Computed values

compound; symmetry; case; method; result; observed
monoclinic Ge2BiSb3Te8; Pm; -1% isotropic strain within the (001) plane; rev-vdW-DF2; "maximum first-shell Ge–neighbour separation r_max 2.861 Å; out-of-plane strain normal to (001) 1.149 %"; -
tetragonal MgZn3O4 (magnesium zinc oxide); I-42m; +1.5% isotropic strain within the (001) plane; GW (G₀W₀@PBE); theoretical lowest direct bandgap 2.592 eV; MgZn3O4 (alloy, P63mc): band gap 3.83 eV (film, optical absorption)
Y2PTe2O; P-3m1; -; MACE-MPA-0 (machine-learned potential); cell volume per atom 21.7 Å^3/atom; -
cubic GaN; -; -1.2% isotropic strain within the (001) plane; CHGNet 0.3.0 (machine-learned potential); cell volume per atom 11.6 Å^3/atom; unstrained GaN (P63mc): volume 11.52 Å³/atom (diffraction)
cubic La3Sb5O12; I-43m; -; r2SCAN0; theoretical bandgap energy 5.20 eV; -
tetragonal InGaAsSb; I-4m2; -; PET-OMAD-S (machine-learned potential); cell volume per atom 28.4 Å^3/atom; -
hexagonal Ge2Sb2Te5; -; -2% [11-20] uniaxial strain; HSE06@PBE; theoretical lowest direct bandgap 0.375 eV; unstrained Ge2Sb2Te5 (hexagonal, P-3m1): optical gap 0.5 eV
hexagonal SiC; P-6m2; -; PW91; cell volume per atom 9.2 Å^3/atom; SiC (R3m): volume 10.35 Å³/atom (diffraction)